DFT results

* amorphous form of HfOF2, reaction Hf(CH3)* + 3 F* → Hf vacancy + HfF3(CH3)(g) at a top Hf atom (originally bonded to 6 F), 1.39 nm² cell: HSE06-D3(BJ)//r2SCAN+rVV10 (remark: not checked against measurements; one site of one small amorphous model) E_des of the etch product 2.44 eV
* SiF3-OSi(OH)3 + 2 HF reaction (aqueous, Si-O cleavage, SiO2 cluster model), 3 further explicit waters, etchant at 1 mol/L, its parts already together, associative path: LC-ωPBE-D3(BJ)/SMD//B3LYP-D4 (remark: this method missed its lab check) Gibbs free energy barrier at 25 °C (largest rise from the reactants or any preceding minimum) 40.6 kJ/mol, lg(k/s⁻¹) per bond from Eyring theory at 25 °C and c(preassociated etchant) = 1 mol/L 5.7
* diamond cubic silicon, substitutional platinum impurity complexed with a substitutional boron impurity (Pt_Si–B_Si), charge 0, Cs but nearly C3v symmetry, local vibrational mode: the 2nd highest of 2: r2SCAN harmonic vibrational frequency shift on substituting ¹⁰B for the defect's ¹¹B 20.2 cm⁻¹
* palladium monosilicide (Pnma, orthorhombic), 0.2 at.% excess Pd: PBEsol + transition-state theory with r2SCAN vibrations (remark: the same calculation in r2SCAN missed its lab check on diffusion in compounds; a lower path may exist) activation energy for net-transport (non-tracer) diffusion of whole formula units along the a axis at 300 °C 1.54 eV, lg(D∥a/(cm²/s)) for net, non-tracer transport of complete formula units, T = 100 °C -26.0, lg(D∥a/(cm²/s)) for net, non-tracer transport of complete formula units, T = 300 °C -18.7, lg(D∥a/(cm²/s)) for net, non-tracer transport of complete formula units, T = 400 °C -16.7
* S substituting for Si at the coincidence interface of tetragonal MoSi2(110) with Ru(0001), substituting on the most open Si site, one solute atom per 1.24 nm², matched at 7:19 surface cells, rotated by 4.2°, Ru strained by 1.6% and 1.3%: r2SCAN (remark: not checked against measurements; an idealized interface, with no sites tried inside the Ru) segregation energy relative to a substitutional site in bulk MoSi2 (negative = favorable segregation) -0.71 eV
* gas-phase dissociative electron attachment e⁻ + FeCpCl(CO) → FeCl(CO) + Cp⁻: r2SCAN-D4//ωB97X-D3(BJ) (remark: not checked against measurements; a ground state's spin is unsure) minimum energy thermochemically required for the reaction at 0 K 0.96 eV
* freestanding (011)-oriented nonpolar Pbcn Hf0.5Zr0.5O2 thin film with a thickness of 8 cation layers, indexed on a 4.9 × 5.7 × 5.2 Å cell, Hf and Zr in alternate planes, bare: r2SCAN on r2SCAN+rVV10 geometries (remark: not checked against measurements) E_surf (mean of both faces) 1.73 J/m2, ΔE_tot w.r.t. the bulk P21/c phase 624.1 meV per cation, bulk energy of the parent phase with respect to monoclinic P21/c bulk 107.4 meV per cation, magnitude of the vacuum potential step across the slab 0.28 eV
* Ru (Fm-3m), slip by 1/6[11-2] on (111): PBEsol on r2SCAN geometries (remark: not checked against measurements) unstable stacking energy, atoms relaxed only perpendicular to the fault plane 596 mJ/m², γ-surface energy at the full slip vector, atoms relaxed only perpendicular to the slip plane -585 mJ/m²
* amorphous multicomponent oxide with In, Ga and Zn cations in a mole ratio of 1:4:1, O atom (bonded to 2 In and 1 Ga; 3.84 Å from the defect) at interstitial H (charge -1; as a hydroxyl; nearest metals Ga at 2.4 Å, Ga at 2.4 Å, Ga at 2.5 Å, In at 2.7 Å and In at 2.9 Å): LAK on r2SCAN geometries (remark: such values missed their lab check; a learned potential made the glass; metals trap two of the electrons, and in HSE06 such forms are almost never as stable as charge +1; includes a lasting rearrangement of the glass) ¹⁷O C_Q 4.09 MHz
* clean (110) surface of molybdenum, surface Mo atom (bonded to 10 Mo, and to Si of the adsorbate; level with the adsorbate-free surface's top heavy atom; one of 2 alike) beside the adsorbed product of the step SiMe3* → SiMe2* + Me* (earlier: SiMe3(NMe2) dissociates at its bond to NMe2), coverage 0.89 per nm²: r2SCAN on r2SCAN+rVV10 geometries (remark: the product may have lower forms) net Bader charge of the molybdenum atom in the ground state -0.02 e, net Bader charge of the core-ionized molybdenum atom, core-hole charge included -0.49 e
* complex of hydrogen with a Si dangling bond (back-bonded to 2 Si + 1 O) in the near-interface region of Al2O3 on Si(001), 0.6 Å into the Si from interface 2, the lower (001) face of Si against Al2O3: HSE06 (remark: one site in one model; a lower structure may be missing; this method missed its lab check) binding energy referenced to interstitial hydrogen 7.9 Å inside the silicon (positive when bound, Fermi level at the silicon valence band edge) 1.81 eV, binding energy Eb vs. H_i located 7.9 Å into the Si (EF at mid-gap of Si, positive = bound) 2.62 eV, binding energy Eb vs. H_i located 7.9 Å into the Si (EF at the Si CBM, positive = bound) 1.93 eV
* one Cs atom on free-standing graphene with a six-atom hole (one ring): r2SCAN+rVV10 (remark: this method missed its lab check) adsorption energy at the most stable site, relative to the isolated atom (positive = bound) 3.09 eV, ETS − E_free atom for penetration through the sheet -2.65 eV, energy at the most stable site relative to bulk Cs -2.32 eV, transition-state energy for passing through the sheet, relative to bulk Cs -1.87 eV, energy at the most stable site relative to an adatom on the pristine sheet -1.35 eV, transition-state energy for passing through the sheet, relative to an adatom on the pristine sheet -0.90 eV
* gas-phase dissociative electron attachment e⁻ + C3H6 → allyl⁻ + H, parent molecule: propene, allyl: allyl radical: CCSD(T)//ωB97X-D3(BJ) (remark: not checked against measurements) minimum energy thermochemically required for the reaction at 0 K 3.24 eV
* MgO (Fm-3m): PBEsol lattice parameter a 4.208 Å; vs lab value: a = 4.212 Å (rocksalt, quoted experiment)
* wurtzite GaN with Ca on 12.5% of the cation sites and Si on 12.5% of the cation sites, stress-free, one quasi-random Ga36Ca6Si6N48 cell: r2SCAN+rVV10 effective coordination number of nitrogen 3.5, average length of bonds to N 1.916 Å
* gas-phase dissociation AlCl3(PMe3)⁻ (in loosely held pieces) → AlCl2(PMe3) + Cl⁻: ωB97M-V//ωB97X-D3(BJ) (remark: not checked against measurements; the ion is at best metastable; a dipole-bound anion wouldn't show in this basis) 0 K dissociation energy 1.80 eV
* splitting of the Ge-Ge bond by H3PO4 under aqueous conditions in the GeH2(GeH3)-GeH3 cluster representing germanium, 3 further explicit waters, etchant at 1 mol/L, direct path with no adduct: PBE0-D3(BJ)/SMD//B3LYP-D4 (remark: this method missed its lab check; in ωB97M-V/SMD it lies below a neighboring minimum, so is no barrier from that side) relative Gibbs energy of TS2 (hydrogen transfer, 25 °C, separated reactants as zero) 146.9 kJ/mol
* polar orthorhombic (Pca21) HfO2 with Mo on 12.5% of the cation sites and compensating vacancies on 6.25% of the cation sites, stress-free, one quasi-random Hf26Mo4O64 cell, uniform polarization reversal with oxygen crossing the cation planes, through Pbcm: r2SCAN+rVV10 (remark: not checked against measurements) energy barrier to polarisation reversal, ΔEb 130.4 meV per formula unit, energy of the polarization-reversed state with respect to the starting state, for a fixed dopant arrangement -0.1 meV per formula unit, spontaneous polarization Ps (half the switched charge along c) 78.9 μC cm⁻²
* gas-phase dissociative ionization e⁻ + Zr(NMe2)2(OH)2 → Zr(NMe2)(OH)2 + NMe2⁺ + 2 e⁻: r2SCAN-D4//ωB97X-D3(BJ) (remark: not checked against measurements; a ground state's spin is unsure; the ion is taken intact, though it has a lower isomer) minimum energy thermochemically required for the reaction at 0 K 12.03 eV
* F-doped Pt(111) (one substitutional dopant, site 4.6 Å below the surface): r2SCAN+rVV10 on rescaled rev-vdW-DF2 geometries (remark: the same calculation in rev-vdW-DF2 missed its lab check on pure metals) incorporation energy of F in place of Pt (F supplied by gaseous HF minus ½ H2, displaced atom going to crystalline Pt) 2.86 eV
* gaseous MoI4, name: molybdenum tetraiodide: ωB97M-V//ωB97X-D3(BJ) ground-state 2S + 1 value 3
* Bi-doped 3C-SiC (F-43m) with 6.25% of the Si sites substituted (3.0×10²¹ cm⁻³), periodic array of neutral dopants, at the undoped r2SCAN lattice, no spin-orbit coupling: HSE06 on r2SCAN geometries (remark: not checked against measurements) doping-induced valence band edge shift (aligned at the host cores) -0.112 eV, retained spectral weight at the valence band maximum (VBM) 91 %, Bi contribution to the valence band maximum 3.7 %, change in CBM energy due to doping, with the host atom cores as reference -0.153 eV, band-unfolding weight of the CBM state 94 %, fraction of the conduction band edge state on bismuth 9.2 %
* Zr adatom on freestanding 1H-MoS2 (monolayer) with a triple S-column vacancy around one ring: rev-vdW-DF2 on r2SCAN+rVV10 geometries (remark: not checked against measurements; assumes that the spin changes freely; leaving the opening costs more) penetration barrier through the sheet from the landing site 2.48 eV
* gas-phase reaction in which the acetylacetonate complex Ir(acac)(CO)2 oxidatively adds SiH2Cl2 to afford IrH(SiHCl2)(acac)(CO)2, acac: acetylacetonate: r2SCAN-D4//ωB97X-D3(BJ) (remark: the same calculation in ωB97M-V missed its lab check on activation energies) ΔH‡(298 K) relative to separated reactants on the singlet surface 40.7 kJ/mol